{"formula": "potassium tantalate", "sg": "Pm-3m", "case": "biaxially strained by +1% in the (001) plane", "measured": "unstrained KTaO3 (Pm-3m): volume = 12.69 Å³/atom (298 K, diffraction)", "xc": "PBE", "average volume per atom [Å3/atom]": 13.0}
{"formula": "CoCuAl3", "sg": "P3m1", "xc": "r2SCAN", "average volume per atom [Å3/atom]": 13.9}
{"formula": "L11 PtCu", "sg": "R-3m", "case": "at 20 GPa", "xc": "EAM (force field)", "average volume per atom [Å3/atom]": 11.7}
{"formula": "ordered Si0.5Ge0.25Sn0.25", "sg": "P-4m2", "case": "biaxially strained by -2% in the (001) plane", "xc": "PBEsol", "ε_⊥ (normal to the (001) plane) [%]": 1.615}
{"formula": "aluminum nitride", "case": "biaxially strained by +1.5% in the (0001) plane", "measured": "unstrained AlN (P63mc): bulk modulus = 201 GPa", "xc": "PBEsol", "bulk modulus [GPa]": 184}
{"formula": "Nb2CN", "sg": "P4/mmm", "xc": "r2SCAN", "average volume per atom [Å3/atom]": 11.0}
{"formula": "NaZnN", "sg": "F-43m", "xc": "PBE0", "calculated direct gap E_g,dir [eV]": 1.025}
{"formula": "yttrium palladium bismuthide", "sg": "F-43m", "case": "in the unit cell of YNiBi", "measured": "unstrained YPdBi (F-43m): band gap = 0.1 eV (4.6 K, scanning tunnelling spectroscopy)", "xc": "PBEsol0", "calculated direct gap E_g,dir [eV]": 2.280}
{"formula": "B2 ruthenium aluminide", "measured": "volume = 13.39 Å³/atom (diffraction)", "xc": "MACE-MPA-0 (machine-learned potential)", "average volume per atom [Å3/atom]": 13.6}
{"formula": "cubic zirconium oxysulfide", "measured": "volume = 15.40 Å³/atom (diffraction)", "xc": "LDA", "average volume per atom [Å3/atom]": 14.8}
{"formula": "beta-mercury sulfide", "sg": "F-43m", "measured": "volume = 25.05 Å³/atom (diffraction)", "xc": "PBEsol", "average volume per atom [Å3/atom]": 25.5}
{"formula": "Sr2PBr", "sg": "R-3m", "xc": "PBEsol", "Debye temperature (elastic) [K]": 242.5}
{"formula": "lithium", "sg": "Im-3m", "case": "initial symmetry I-43d", "measured": "volume = 21.61 Å³/atom (293 K, diffraction)", "xc": "LDA", "average volume per atom [Å3/atom]": 18.5}
{"formula": "rock-salt BaTe", "sg": "Fm-3m", "measured": "volume = 42.62 Å³/atom (diffraction)", "xc": "LDA", "average volume per atom [Å3/atom]": 40.6}
{"formula": "indium phosphide", "case": "+1.5% [001] uniaxial strain, lateral dimensions fixed", "measured": "unstrained InP (F-43m): band gap = 1.35 eV (300 K)", "xc": "HSE06", "calculated electronic band gap [eV]": 1.16}
{"formula": "B2 CuZn", "case": "biaxially strained by +2% in the (111) plane", "xc": "PBE", "product of resistivity and electron mean free path in the ab plane [10⁻¹⁶ Ω m²]": 7.439, "out-of-plane (c-axis) ρλ product [10⁻¹⁶ Ω m²]": 7.320, "energy difference ΔE with respect to the unstrained lattice [meV/atom]": 7.176, "avg. in-plane stress (+ = tension) [GPa]": 4.449}